| formula | symmetry | system | method | remark | result | observed |
|---|---|---|---|---|---|---|
| rhombohedral BaCu2Al | R-3m | uniaxially strained by +1.5% along [0001] | DFT (LDA) | - | V/N 21.7 Å3/atom | - |
| monoclinic In2Ga2AsSbP2 | Pm | - | DFT-HSE06 | - | V/N 25.7 Å3/atom | - |
| rhombohedral Ni5AuSn6 | R-3 | - | DFT-r2SCAN | - | density of electronic states g(E) within roughly 0.4 eV on either side of the Fermi level 0.455 states/eV per atom | - |
| gamma-gallium monoselenide | - | +2% [1-100] uniaxial strain, lateral dimensions fixed | DD-r²SCANH | - | calculated bandgap energy 1.98 eV | unstrained GaSe (R3m): band gap 2.0 eV |
| tetragonal TlInCd2F4Cl2 | I4mm | external pressure of 1 GPa | PET-OMat-S (machine-learned potential) | without LO-TO splitting | top zone-centre optical mode 399 1/cm | - |
| 33R-SiC | R3m | - | DD-r²SCANH | - | calculated bandgap energy 3.18 eV | band gap 3.0 eV (33R, 4.2 K) |
| triclinic BaSrGeTe5 | P1 | - | DFT-HSE06 | - | calculated bandgap energy 0.00 eV | - |
| orthorhombic NbMo5PtIr | Pmm2 | - | DFT-r2SCAN | - | mass density 12.69 g/cc; nearest-neighbor distance averaged over all atoms 2.549 Å; unit cell dimension a 4.998 Å; lattice constant b 5.007 Å; lattice parameter c 5.018 Å; mean Ir-site bond distance (CN = 12) 2.794 Å | - |
| monoclinic Sc2Te2O6ClF | Pm | - | DFT-PBEsol | - | calculated lowest direct bandgap 3.283 eV | - |
| trigonal caesium zirconium chloride | P-3m1 | - | DFT-r2SCAN | - | enthalpy of formation -2.33 eV atom⁻¹ | Cs2ZrCl6 (Fm-3m): formation enthalpy -1992 kJ/mol, or -2.294 eV/atom (298 K) |
| cubic CuZnIn | F-43m | - | DFT-HSE06 | - | density of electronic states g(E) within roughly 0.2 eV on either side of the Fermi level 0.290 states/eV per atom; mean carrier speed at the Fermi energy 14.73 10⁵ m/s | - |
| monoclinic La4Ir4NiPd | C2/m | - | optB88-vdW | - | density of electronic states g(E) within roughly 0.4 eV on either side of the Fermi level 0.636 states/eV per atom | - |
| tetragonal Pd2AuIn | P4/mmm | - | rev-vdW-DF2 | without LO-TO splitting | top zone-centre optical mode 180 1/cm | - |
| Y4SeS3Cl4 | Fmm2 | - | DFT-r2SCAN | doubtful | harmonic mean of the directional hole effective masses 0.612 m0 | - |
| Ba2SrCa7Zn2 | I4mm | - | PET-OMat-S (machine-learned potential) | without LO-TO splitting | top zone-centre optical mode 164 1/cm | - |
| triclinic Zn3CdSSe2Te | P1 | uniaxially strained by +1.6% along [001] | DFT-r2SCAN | - | static εr 10.1 | - |
| tetragonal Ca2CuN2 | I4/mmm | - | DFT-PBEsol | - | lowest optical-branch frequency at the BZ center (negative for an imaginary mode) 168.5 1/cm; phonon-limited in-plane resistivity ρab at 300 K 24.24 μΩ·cm; c-axis electron-phonon resistivity at 300 K 30.13 μΩ·cm; λep 0.182; average distance an electron travels between collisions at 300 K 7.855 nm | - |
| rhombohedral In4GaN2Sb3 | R3m | - | DFT-HSE06 | - | enthalpy of formation 0.25 eV atom⁻¹ | - |
| tetragonal CdGeSe2 | P4/mmm | - | RPA@r²SCAN | - | enthalpy of formation -0.36 eV atom⁻¹ | - |
| tetragonal Cu2MgSiTe4 | I-42m | - | DFT-HSE06 | - | calculated bandgap energy 1.56 eV | - |
| triclinic Na2HgGeTeSSe2 | P1 | - | PET-OMAD-S (machine-learned potential) | - | lowest optical-branch frequency at the BZ center (negative for an imaginary mode) 34.49 1/cm | - |
| In3BN4 | P-43m | - | DFT-HSE06 | - | V/N 12.4 Å3/atom | - |
| Ag2ZnAsS4 | I-42m | on the lattice of Cu2ZnAsS4 | DFT-r2SCAN | - | nearest-neighbor distance averaged over all atoms 2.286 Å; mean Ag-site bond distance (CN = 4) 2.392 Å | - |
| Rb2AlH5 | P4/mmm | - | PET-OMAD-S (machine-learned potential) | - | elastic stiffness constant C44 19.97 GPa; Poisson's ratio (Voigt–Reuss–Hill average) 0.163; vL (polycrystal) 3.985 km/s; transverse acoustic velocity vT in polycrystalline form 2.530 km/s; ΘD (elastic) 323.2 K | - |
| triclinic Mg4Hg2TeS5 | P1 | - | DFT-r2SCAN | - | V/N 25.3 Å3/atom | - |
| In5P4Sb | Imm2 | -2.4% biaxial strain in the (100) plane | DFT-r2SCAN | - | maximum first-shell bond length around indium 2.762 Å; (100) out-of-plane strain 1.774 % | - |
| Ag3Pt4Zn | I4/mmm | on the lattice of Mg3Pt4Zn | DFT-PBEsol | - | density of electronic states g(E) within roughly 0.2 eV on either side of the Fermi level 0.504 states/eV per atom | - |
| Co2SbAsS2 | P21 | +2% uniaxial strain along [001] | DFT (LDA) | - | V/N 14.9 Å3/atom | - |
| tetragonal ZrMoSi6 | P4/mmm | - | RPA@PBEsol | doubtful: it includes the strain energy of another functional's geometry | enthalpy of formation 0.10 eV atom⁻¹ | - |
| cubic ZrAuAl | F-43m | (001) plane strained biaxially by +2% | HSE12 | - | calculated lowest direct bandgap 0.850 eV | - |
| trigonal TaPt2SSe5 | P3m1 | (0001) plane strained biaxially by -0.8% | HSE12+SOC | - | density of electronic states g(E) within roughly 0.2 eV on either side of the Fermi level 0.184 states/eV per atom | - |
| orthorhombic Hg2Pb2SSeTe2 | Cmm2 | - | sX-LDA | - | calculated lowest direct bandgap 1.253 eV | - |